First-principles data

* Sn2Cd2S3Te (space group #99): HSE electronic DOS in a window of about ±0.2 eV centered on the Fermi energy 0.042 states/eV per atom
* SiO2 (space group P6222): HSE calculated direct gap Eg,dir 7.699 eV; vs measured: SiO2 (P42/mnm): optical gap 8.75 eV (single crystal, 290 K, optical absorption threshold)
* Al8PAs5Sb2 (space group R3m): r²SCAN me* 0.35 m₀
* NpAsSe (space group P4/nmm): LDA electronic DOS in a window of about ±0.2 eV centered on the Fermi energy 2.125 states/eV per atom, spin polarisation near the Fermi level 90.59 %, maximum local spin moment 3.281 μ_B